Simulation summary

With DFT (PBEsol), we obtain for a (112̄0)-oriented surface of Cd₂SeTe in P3m1, trigonal (6.7 Å film) a valence band maximum below the vacuum level of 5.62 eV.

With r2SCAN+rVV10, we obtain for a sheet of CrSBr in Pmmn (1 layer) a valence band maximum below the vacuum level of 6.55 eV.

With PBE+rVV10L, we obtain for a (001)-oriented surface of elemental silicon in Ia3̄, cubic (10.0 Å film, hydrogen-capped) a valence band maximum below the vacuum level of 4.32 eV.

With PBEsol+D3(BJ), we obtain for the (110) surface of zinc-blende GaP in F-43m (9.7 Å film) a valence band maximum below the vacuum level of 5.33 eV. In experiments on it, the ionisation energy is 5.95 eV ((110) face).

Calculations on the (11-20) surface of rhombohedral BiAlO3 in R3c (10.8 Å film) with MS2 yield a valence band maximum below the vacuum level of 5.82 eV.

With DFT (PBEsol), we obtain for a sheet of LuTlPI in R3m (1 layer) (remark: doubtful) a valence band maximum below the vacuum level of 5.31 eV.

Calculations on a (110)-oriented surface of rock-salt lithium chloride in Fm3̄m, cubic (14.3 Å film) with HSE06@PBE yield a valence band maximum below the vacuum level of 7.71 eV.

With HSE06 hybrid DFT, we obtain for a sheet of HfTiN2Cl2 in P21/m (2 layers) a valence band maximum below the vacuum level of 6.99 eV.

With DFT-LDA, we obtain for a (001)-oriented surface of C2/c iron(II) metasilicate clinopyroxene (9.9 Å film) a valence band maximum below the vacuum level of 5.30 eV.

Calculations on a (010)-oriented surface of hafnium orthosilicate in Cmmm, orthorhombic (13.0 Å film) with BLYP yield a valence band maximum below the vacuum level of 7.05 eV.

With HSE06 hybrid DFT, we obtain for a (001)-oriented surface of caesium iodide in Fm3̄m, cubic (7.6 Å film) a valence band maximum below the vacuum level of 6.16 eV. In experiments on CsI (Pm-3m), the ionisation energy is 6.45 eV (photoelectric threshold).

Calculations on a (110)-oriented surface of rutile magnesium difluoride in P4₂/mnm, tetragonal (13.1 Å film) with DFT (PBEsol) yield a valence band maximum below the vacuum level of 8.93 eV.

Calculations on an ultrathin sheet of WMoS₂Se₂ in Cm, monoclinic (1 layer) with HSE06@PBE (remark: doubtful) yield a valence band maximum below the vacuum level of 5.34 eV.

Calculations on a (100)-oriented surface of indium silver telluride (InAgTe₂) in P4̄2₁m, tetragonal (3.7 Å film) with r2SCAN+D3(BJ) yield a valence band maximum below the vacuum level of 5.22 eV.

Calculations on a (100)-oriented surface of argutite (germanium oxide) (6.6 Å film) with DFT (PBE) yield a valence band maximum below the vacuum level of 8.37 eV.

With rev-vdW-DF2, we obtain for a (110) film of GaAs (about 10 Å thick, with Sb for the outermost As) a valence band maximum below the vacuum level of 4.56 eV.